Compound, Space group, Theory, V/N [Å3/atom], experimental value
Be2SnPbSb4, I-4, DFT (PBEsol), 28.2, -
monoclinic AgCuBaO₂, C2/c, r2SCAN meta-GGA, 17.5, -
Zr3VNi8Ga4, Pm-3m, DFT (PBEsol), 13.3, -
tetragonal ScSiGeTaO₈, I4̄m2, DFT (PBEsol), 10.8, -
BaSrMg2Co2Ga4, P4/mmm, MACE-MPA-0 (machine-learned potential), 21.9, -
rhombohedral ordered Cd₀.₈Zn₀.₂S₀.₂Te₀.₈, R3m, r2SCAN meta-GGA, 31.8, -
orthorhombic Sn₄In₂NiSc₂, Cmmm, DFT (PBEsol), 21.6, -
monoclinic ScSb₃Se₄S₂, Pm, rev-vdW-DF2, 25.7, -
monoclinic Sc₂YN₃, P2₁/m, HSE06 hybrid DFT, 12.4, -
rhombohedral NiSrGe₂, R3̄m, DFT (PBEsol), 19.7, -
monoclinic Sc₂C₃N₆, C2/m, r2SCAN meta-GGA, 11.0, -
rhombohedral PtSn₂S₆, R3̄, rev-vdW-DF2, 21.7, -
tetragonal Ag₅CuAu₂, I4/mmm, r2SCAN meta-GGA, 16.7, -
IrAg2Zn6, C2/m, r2SCAN meta-GGA, 14.5, -
monoclinic Y₂OI₂, C2/m, rev-vdW-DF2, 28.8, -
cubic HgTm, Pm3̄m, r2SCAN meta-GGA, 25.2, volume = 23.96 Å³/atom (diffraction)